Simulation summary

| Crystal | Space group | Theory | Remark | Result | lab value |
|---|---|---|---|---|---|
| Ge$_{2}$BiSbTe$_{5}$ | Cm, #8 | PBE | doubtful: the gap is so narrow that the bands may be crossed or inverted | computed smallest direct gap 0.197 eV | - |
| YInN$_{2}$ | P4/nmm, #129 | HSE06@PBE | - | computed band gap 1.7 eV | - |
| YNbO$_{4}$ | P2/c, #13 | SevenNet-l3i5 (machine-learned potential) | - | volume 13 Å³/atom | YNbO4 (C2/c): volume = 12.22 Å³/atom (diffraction) |
| GeMgO$_{6}$Ti$_{2}$ | R3 | LDA | - | electron effective mass 1.98 m_e | - |